Crystal & Space group & Functional & Remark & Result & experimental value \\
\hline
Al$_2$LaO$_6$Y & P4/mmm & MACE-MPA-0+D3(BJ) (machine-learned potential) & - & stiffness matrix element C44 140.9 GPa & - \\
HfZrNi2Al2 & P-62m & PET-OMat-S (machine-learned potential) & - & stiffness matrix element C44 94.21 GPa; Poisson's ratio (Voigt–Reuss–Hill average) 0.306; longitudinal sound velocity v$_l$ (polycrystalline) 5.247 km s⁻¹; shear sound speed (polycrystalline) 2.774 km s⁻¹; Θ$_D$ (elastic) 367.7 K & - \\
Sr2GaVO6 & P4/mmm & PET-OMat-S (machine-learned potential) & - & stiffness matrix element C44 94.31 GPa; Poisson's ratio (Voigt–Reuss–Hill average) 0.251; longitudinal sound velocity v$_l$ (polycrystalline) 7.021 km s⁻¹; shear sound speed (polycrystalline) 4.051 km s⁻¹; Θ$_D$ (elastic) 584.9 K & - \\
AlGaInSb$_3$ & P3m1 & PET-OMat-S (machine-learned potential) & - & stiffness matrix element C44 19.13 GPa; Poisson's ratio (Voigt–Reuss–Hill average) 0.276; Vickers hardness predicted by an empirical model 3.343 GPa; longitudinal sound velocity v$_l$ (polycrystalline) 3.800 km s⁻¹; shear sound speed (polycrystalline) 2.115 km s⁻¹; Θ$_D$ (elastic) 220.3 K & - \\
AlAsGa$_2$P$_2$ & I$\bar{4}$m2 & PET-OMAD-S (machine-learned potential) & - & stiffness matrix element C44 55.78 GPa & - \\
CoMnNi$_3$Pd$_3$ & P$\bar{4}$m2 & PET-OMat-S (machine-learned potential) & - & stiffness matrix element C44 94.99 GPa & - \\
BAlP2 & P-4m2 & MACE-MPA-0+D3(BJ) (machine-learned potential) & - & stiffness matrix element C44 60.82 GPa & - \\
Ta & Im$\bar{3}$m & vdW-DF-cx & - & stiffness matrix element C44 68.79 GPa; Poisson's ratio (Voigt–Reuss–Hill average) 0.361; longitudinal sound velocity v$_l$ (polycrystalline) 4.176 km s⁻¹; shear sound speed (polycrystalline) 1.950 km s⁻¹; Θ$_D$ (elastic) 250.3 K & C44 = 82.55 GPa (cubic, single crystal, 298 K), Poisson's ratio = 0.342 (bcc), longitudinal speed of sound = 4240 m/s (bcc (A2)), transverse speed of sound = 2036 m/s (293 K), Debye temperature = 245 K (bcc, calorimetric, approximate) \\
TlIn3N4 & P3m1 & GFN1-xTB (tight binding) & - & stiffness matrix element C44 22.07 GPa & - \\
AlCr$_2$SbSe$_6$ & R3 & MACE-MPA-0 (machine-learned potential) & - & stiffness matrix element C44 20.09 GPa; Poisson's ratio (Voigt–Reuss–Hill average) 0.267; longitudinal sound velocity v$_l$ (polycrystalline) 3.893 km s⁻¹; shear sound speed (polycrystalline) 2.196 km s⁻¹; Θ$_D$ (elastic) 251.3 K & - \\
MoNi$_6$Si$_6$ & P6/mmm & PET-OMat-S (machine-learned potential) & - & stiffness matrix element C44 108.8 GPa & - \\
S$_2$SeTeZn$_4$ & P3m1 & MACE-MPA-0 (machine-learned potential) & - & stiffness matrix element C44 19.23 GPa; Poisson's ratio (Voigt–Reuss–Hill average) 0.315; longitudinal sound velocity v$_l$ (polycrystalline) 4.229 km s⁻¹; shear sound speed (polycrystalline) 2.197 km s⁻¹; Θ$_D$ (elastic) 256.5 K & - \\
CuFe$_6$Sn$_4$ & R$\bar{3}$m & PET-OMat-S (machine-learned potential) & - & stiffness matrix element C44 11.08 GPa & - \\
PbMgSeTe & R3m & PET-MAD-S 1.6 (machine-learned potential) & - & stiffness matrix element C44 26.66 GPa; Poisson's ratio (Voigt–Reuss–Hill average) 0.280; longitudinal sound velocity v$_l$ (polycrystalline) 3.457 km s⁻¹; shear sound speed (polycrystalline) 1.911 km s⁻¹; Θ$_D$ (elastic) 209.4 K & - \\
HfGeO4 & P-421m & MACE-MPA-0 (machine-learned potential) & - & stiffness matrix element C44 103.4 GPa; Poisson's ratio (Voigt–Reuss–Hill average) 0.274; longitudinal sound velocity v$_l$ (polycrystalline) 6.388 km s⁻¹; shear sound speed (polycrystalline) 3.567 km s⁻¹; Θ$_D$ (elastic) 529.7 K & - \\
As$_3$BIn$_2$ & P3m1 & SevenNet-0 (machine-learned potential) & - & stiffness matrix element C44 13.03 GPa; Poisson's ratio (Voigt–Reuss–Hill average) 0.372; Vickers hardness predicted by an empirical model 2.376 GPa; longitudinal sound velocity v$_l$ (polycrystalline) 3.776 km s⁻¹; shear sound speed (polycrystalline) 1.703 km s⁻¹; Θ$_D$ (elastic) 199.0 K & - \\
CsAu4Se3 & P4/mmm & PET-OMAD-S (machine-learned potential) & - & stiffness matrix element C44 16.84 GPa; Poisson's ratio (Voigt–Reuss–Hill average) 0.387; longitudinal sound velocity v$_l$ (polycrystalline) 2.340 km s⁻¹; shear sound speed (polycrystalline) 1.003 km s⁻¹; Θ$_D$ (elastic) 117.3 K & - \\
BiLaMgSb & P4/nmm & MACE-MPA-0 (machine-learned potential) & - & stiffness matrix element C44 24.10 GPa & - \\
CLi$_6$Se & R$\bar{3}$m & SevenNet-l3i5 (machine-learned potential) & - & stiffness matrix element C44 10.78 GPa & - \\
cubic O$_3$Re & - & r2SCAN & - & stiffness matrix element C44 71.92 GPa; Poisson's ratio (Voigt–Reuss–Hill average) 0.283; longitudinal sound velocity v$_l$ (polycrystalline) 7.727 km s⁻¹; shear sound speed (polycrystalline) 4.253 km s⁻¹; Θ$_D$ (elastic) 595.0 K & C44 = 68 GPa (O3Re type, single crystal, 303 K, free vibration resonance), Poisson's ratio = 0.212 (cubic, 300 K, Hill average from single-crystal elastic constants, ultrasonic pulse), Debye temperature = 327 K (cubic O3Re type, calorimetric, specific heat) \\
BaH$_6$Pb & R$\bar{3}$m & PBEsol & - & stiffness matrix element C44 1.48 GPa; Poisson's ratio (Voigt–Reuss–Hill average) 0.343 & - \\
fluorite-type NiSi$_2$ & - & r2SCAN & - & stiffness matrix element C44 88.81 GPa; Poisson's ratio (Voigt–Reuss–Hill average) 0.338; longitudinal sound velocity v$_l$ (polycrystalline) 7.053 km s⁻¹; shear sound speed (polycrystalline) 3.490 km s⁻¹; Θ$_D$ (elastic) 495.9 K & - \\
HfN$_2$Zr & P$\bar{6}$m2 & PET-OMat-S (machine-learned potential) & - & stiffness matrix element C44 114.1 GPa; Poisson's ratio (Voigt–Reuss–Hill average) 0.252; longitudinal sound velocity v$_l$ (polycrystalline) 6.408 km s⁻¹; shear sound speed (polycrystalline) 3.689 km s⁻¹; Θ$_D$ (elastic) 533.6 K & - \\
C$_4$NbTi$_3$ & R$\bar{3}$m & GFN1-xTB (tight binding) & - & stiffness matrix element C44 159.0 GPa & - \\
YInN2 & R-3m & PET-OMat-S (machine-learned potential) & - & stiffness matrix element C44 59.97 GPa & - \\
Heusler Ag$_2$InLi & - & PBEsol & - & stiffness matrix element C44 45.32 GPa; Poisson's ratio (Voigt–Reuss–Hill average) 0.375 & - \\
CoO$_2$Zn & P3m1 & rigid-ion Morse (force field) & not the ground state & stiffness matrix element C44 41.37 GPa & - \\
Co$_3$FeSe$_8$ & R$\bar{3}$ & PET-OMat-S (machine-learned potential) & - & stiffness matrix element C44 76.55 GPa; Poisson's ratio (Voigt–Reuss–Hill average) 0.239; longitudinal sound velocity v$_l$ (polycrystalline) 5.285 km s⁻¹; shear sound speed (polycrystalline) 3.094 km s⁻¹; Θ$_D$ (elastic) 400.8 K & - \\
Al$_2$CoIr & Fm$\bar{3}$m & PBE & - & stiffness matrix element C44 123.4 GPa; direction-averaged Drude plasma frequency 4.239 eV; (ρλ)_avg over directions 16.32 10⁻¹⁶ Ω m²; Poisson's ratio (Voigt–Reuss–Hill average) 0.302; longitudinal sound velocity v$_l$ (polycrystalline) 5.736 km s⁻¹; shear sound speed (polycrystalline) 3.052 km s⁻¹ & - \\
Si5C3Ge2 & R3m & PET-MAD-S 1.6 (machine-learned potential) & - & stiffness matrix element C44 77.35 GPa & - \\
CdTe$_3$Zn$_2$ & P6$_3$mc & PET-OMat-S (machine-learned potential) & - & stiffness matrix element C44 16.00 GPa & - \\
Ga$_2$In$_2$Se$_3$Te & P3m1 & PET-OMat-S+D3(BJ) (machine-learned potential) & - & stiffness matrix element C44 9.33 GPa & - \\